First-principles data

| Compound | Space group | Case | Functional | Remark | Result | measured |
|---|---|---|---|---|---|---|
| HfNiGe2Si2 | C2 | - | PET-OMat-S (machine-learned potential) | - | formation enthalpy -0.08 eV/atom | - |
| WC3O8 | C2 | at a pressure of 16 GPa | MACE-MPA-0 (machine-learned potential) | - | average volume per atom 8.6 Å^3/atom | - |
| PtAgNiAl | Pmmm | - | PET-OMat-S (machine-learned potential) | - | softest optical mode frequency at q = 0 (negative if unstable) 83.44 cm^-1 | - |
| MgCdZnO3 | P1 | ordered Cm structure with 56% unlike-atom pairs | SevenNet-l3i5 (machine-learned potential) | - | average volume per atom 13.7 Å^3/atom | - |
| La2NiVO6 | P4/mmm | - | PBEsol+U | - | density of states N(E) averaged over approximately EF ± 0.2 eV 0.232 states/eV per atom; degree of spin polarisation around EF 100 %; largest local spin magnetic moment μ_spin 1.632 Bohr magnetons | - |
| AuCuSn8 | C222 | - | MACE-MPA-0 (machine-learned potential) | - | softest optical mode frequency at q = 0 (negative if unstable) 19.42 cm^-1 | - |
| ZrTi2FeNi2 | P2_1/m | -1% biaxial strain parallel to (001) | DFT (PBEsol) | - | unit-cell parameter a 2.964 Å; lattice constant b 4.061 Å; c-axis lattice parameter 13.81 Å; volumetric mass density 7.210 g/cc; average nearest-neighbour interatomic distance 2.491 Å; smallest first-neighbour distance of iron 2.511 Å | - |
| GaSc2AlN4 | I4/mmm | at a pressure of 6 GPa | DFT (PBEsol) | - | average volume per atom 9.9 Å^3/atom | - |
| WSeO6 | P4mm | - | PET-OMAD-S (machine-learned potential) | without LO-TO splitting | highest-frequency Γ mode without LO–TO splitting 985 cm^-1 | - |
| Au3Cu3Sb2 | Pmm2 | - | PET-OMat-S (machine-learned potential) | - | average volume per atom 18.1 Å^3/atom | - |
| sulvanite Cu3NbS4 | P-43m | - | DFT-LDA | without LO-TO splitting | highest-frequency Γ mode without LO–TO splitting 442 cm^-1 | highest zone-centre phonon = 440 cm⁻¹ (infrared reflectivity) |
| YLaAl2O6 | P-3m1 | - | MACE-MPA-0 (machine-learned potential) | - | softest optical mode frequency at q = 0 (negative if unstable) 98.59 cm^-1 | - |